With r²SCAN, we obtain for Cd8Zn2S2Te5Se3 [C2] a conduction-band effective mass of 0.10 m₀.
Calculations on KNa<sub>7</sub>O<sub>4</sub> [P3m1, No. 156] with PBEsol yield a Γ-point frequency of the computational cell's topmost phonon branch of 396.6 cm-1 and an energy of mixing ΔE<sub>mix</sub> (reference states: Na<sub>2</sub>O and K<sub>2</sub>O, both in space group P-3m1) of -2.345 meV per atom.
Calculations on rubidium hexabromotellurate(IV) [I4/m, No. 87] with PBEsol yield a calculated maximum gap around the Fermi energy of 1.956 eV and a calculated gap between the highest occupied and lowest unoccupied levels of 1.956 eV. As measured, Rb2TeBr6 (Fm-3m) has an optical gap of 2.07 eV (powder, UV-visible absorption edge).
With r²SCAN, we obtain for Ga substituting for Cu in stannite Cu2HgSiTe4 [I-42m] (1 in 8) a unit-cell parameter a of 6.253 Å, a unit-cell edge length c of 11.78 Å, an average distance from the impurity site to the 4 nearest atoms of 2.784 Å and a relative variation of the volume per atom of 2.795 %.
Calculations on neutral V<sub>Hg</sub> (site 3 of 7) in Hg<sub>7</sub>SeTe<sub>6</sub> [Cm, No. 8] (42-atom host supercell, chemical potentials taken from the elemental phases) with vdW-DF3-opt2 (remark: doubtful: it includes the strain energy of another functional's geometry) yield a defect formation enthalpy ΔH<sub>f</sub> of 1.11 eV.
With AM05, we obtain for neutral v<sub>V</sub> (14-fold site) in V<sub>6</sub>Al<sub>2</sub>C [Immm, No. 71] (36-atom host supercell, chemical potentials taken from the elemental phases) (remark: doubtful: it includes the strain energy of another functional's geometry) a defect formation enthalpy ΔH<sub>f</sub> of 3.58 eV.
With PET-OMAD-S+D3(BJ) (machine-learned potential), we obtain for neutral P<sub>As</sub> (site 1 of 3) in Ga<sub>8</sub>PAs<sub>7</sub> [Fmm2, No. 42] (32-atom host supercell, chemical potentials taken from the elemental phases) a defect formation enthalpy ΔH<sub>f</sub> of -0.19 eV.
With HSE06, we obtain for Fe<sub>Sn</sub> in stannic sulfide [I4<sub>1</sub>/amd, No. 141] (1-in-8 replacement) (remark: doubtful: it includes the strain energy of another functional's geometry) a ΔE<sub>sub</sub> of 1.08 eV.
Calculations on the (001) surface plane of cotunnite-type manganous fluoride (slab thickness = 10.3 Å) with vdW-DF2 (remark: not the ground state) yield a net magnetization of 1.67 μ_B/atom.
With PBEsol, we obtain for Fe substituting for Co in Co2HfSi2 [I4/mmm] (1 in 10) a density of electronic states g(E) within roughly 0.4 eV on either side of the Fermi level of 0.547 states/eV per atom.
Calculations on Ta substituting for Zr in ZrPd5As [P4/mmm] (1 in 4) with r²SCAN yield a unit-cell parameter a of 4.015 Å, a unit-cell edge length c of 7.060 Å, an average distance from the impurity site to the 12 nearest atoms of 2.790 Å and a relative variation of the volume per atom of -0.552 %.
With r²SCAN, we obtain for Ca<sub>3</sub>ScTi<sub>2</sub>O<sub>9</sub> [P-3m1, No. 164] a calculated E<sub>gap</sub> of 0.00 eV.